Calculated properties

| crystal | symmetry | system | functional | result | experimental value |
|---|---|---|---|---|---|
| delafossite LuAgO2 | - | gap: G0W0 | the Bethe-Salpeter equation (on r2SCAN's bands) | BSE binding energy of the lowest singlet exciton 0.317 eV | - |
| Li6Ca2MgO6 | R-3, #148 | - | DFT-r2SCAN | electron DOS mass 0.55 m0; m*_e along the lightest axis 0.56 m0; heaviest principal electron mass 0.57 m0; energy separation to the next conduction band at the CBM 2.11 eV; density of states effective mass of holes m_dh 3.81 m0; minimum eigenvalue of the hole effective-mass tensor 1.68 m0 | - |
| YGaTe2 | R-3m, #166 | - | DFT-r2SCAN | formation energy per atom -1.07 eV per atom | - |
| LuWN3 | C2/m | temperature: 300, grain: 50 | Boltzmann equation in PET-MAD, on a structure that the potential relaxed and DFT didn't | mean lattice thermal conductivity κ_L at 300 K (BTE, machine learning potential) 6.33 W m-1 K-1; lattice thermal conductivity along the most conductive direction at 300 K from the Boltzmann transport equation with a machine-learned potential 8.58 W m-1 K-1; smallest principal value of the MLIP-based BTE lattice thermal conductivity tensor at 300 K 3.12 W m-1 K-1; lattice thermal conductivity anisotropy ratio κ_max/κ_min at 300 K (BTE, machine-learned potential) 2.75; mean lattice contribution to the thermal conductivity at 300 K with all elements monoisotopic (Boltzmann equation, machine-learnt potential) 6.34 W m-1 K-1; average phonon linewidth-to-frequency ratio at 300 K from the Boltzmann transport equation with a machine-learned interatomic potential 1.8 % | - |
| CsSiPTe | C2, #5 | - | r2SCAN+rVV10 | shear modulus μ 8.2 GPa; Young's modulus 21 GPa | - |
| Li3SiB3O8 | P2, #3 | - | DFT-r2SCAN | formation energy per atom -2.63 eV per atom | - |
| Pt4CdInSi | P4/mmm, #123 | - | DFT-r2SCAN | electrical resistivity at 300 K 5.8 uOhm cm | - |
| ZnHfN2 | P3m1 | - | DD-r2SCANH with spin-orbit coupling | excess of the smallest direct bandgap over the fundamental bandgap at the DD-r2SCANH level 0.37 eV | - |
| LiSmHoAl | F-43m, #216 | - | PBEsol, Reuss's bound at 300 K | PBEsol Reuss bulk modulus K_R at 300 K 48 GPa | - |
| MgZnO2 | Pmc21 | temperature: 300, bands: hse06, carriers: holes, doping: 19 | phonons at Γ and the response to a field (r2SCAN) | low-frequency dielectric constant used as input to AMSET 7.0; effective polar-mode energy E_po 75 meV | - |
| Rh2Pt | Pnma | - | DFT-r2SCAN | formation energy per atom -0.02 eV per atom | - |
| Y2Se2S | Cmcm, #63 | - | perturbation theory for the dielectric response (r2SCAN) | optical dielectric constant entering the Fröhlich polaron model 7.39 | - |
| Ac4PbBi3 | R-3m | - | r2SCAN+rVV10 | net magnetic moment μ 0.00 μB/atom | - |
| Li4NH (lithium nitride hydride) | I41/a, #88 | - | r2SCAN+rVV10 | formation energy per atom -0.47 eV per atom | - |
| RbMg4Sb3 | P4/mmm, #123 | - | r2SCAN+rVV10 | ρ 3.70 g/cm3; E_compound − E_competing phases 0 meV per atom; E_coh 2.66 eV per atom | - |
| KAu3Te2 | P-3m1, #164 | - | r2SCAN+rVV10 | V/N 31.2 A^3/atom | - |
| MoSe2 | R3m | - | HSE06+D3 | theoretical energy gap 1.14 eV | MoSe2 (R3m): optical gap = 1.54 eV (nanostructure, 1 layer, photoluminescence) |
| BaS (barium sulfide) | P63/mmc, #194 | - | DFT-HSE06 | theoretical lowest direct bandgap 3.22 eV | BaS (NaCl structure, Fm-3m): smallest direct gap = 3.94 eV (2 K, at X) |
| BeF2 (beryllium fluoride) | Cc, #9 | - | r2SCAN+rVV10 | V/N 15.8 A^3/atom | BeF2 (P6222): volume = 12.43 Å³/atom (diffraction) |
| LiMg2CoO4 | Cmmm, #65 | - | r2SCAN+rVV10 | V/N 8.6 A^3/atom | - |
| YInS2 | R-3m, #166 | - | DFT-r2SCAN | effective mass of electrons 0.97 m0 | - |
| AuGaO3 | Pmma | gap: HSE06, wavelength: 589, thickness: 500 | an independent-particle absorption spectrum with spin-orbit coupling (PBE, with HSE06's shift) | theoretical optical absorption edge minus bandgap (with SOC) 0.22 eV; spread in the absorption edge across light polarizations with SOC 0.02 eV; absorption coefficient at 589 nm with SOC 0.00 per μm; maximum theoretical photovoltaic efficiency of a 500 nm thick absorber layer including spin-orbit coupling 4.8 %; n(589 nm) with SOC 2.44; birefringence at 589 nm with SOC 0.601 | - |
| SiPCl | R3m | - | r2SCAN+rVV10 | formation energy per atom -0.71 eV per atom | - |
| Pb2HgI6 | P-1, #2 | - | DFT-HSE06 | theoretical energy gap 2.38 eV | - |
| BaZnSn | P63/mmc, #194 | - | DFT-PBEsol | intrinsic (phonon-limited) resistivity along the easy transport direction at 300 K 51.20 uOhm cm; resistivity anisotropy ρ_max/ρ_min 3.94 | - |
| La3AlCl3 | Pm-3m, #221 | - | r2SCAN+rVV10 | net magnetic moment μ 0.00 μB/atom | - |
| CdS (cadmium sulfide) | R-3m, #166 | - | HSE06+D3 | net magnetic moment μ 0.00 μB/atom | - |
| TaNb2O3 | P-62m, #189 | - | r2SCAN, from the Fermi surface | average plasma frequency 5.09 eV | - |
| Bi2O2Se (bismuth oxyselenide) | I4/mmm, #139 | - | r2SCAN+D4 | net magnetic moment μ 0.00 μB/atom | - |
| Nb4Mn4GaSb3 | P-43m | - | DFT-PBE | highest magnetic moment on any atom 1.80 μ_B; magnetic polarization J 0.32 T; absolute value of the spin polarization at E_F 91 %; FM stabilisation energy against the most favourable competing order 58 meV per magnetic atom | - |
| SrLaSe2 | P4/nmm, #129 | - | DFT-r2SCAN | V/N 29.4 A^3/atom | - |
| RbCN | Pmmn, #59 | - | DD-r2SCANH with spin-orbit coupling | theoretical energy gap 9.97 eV | - |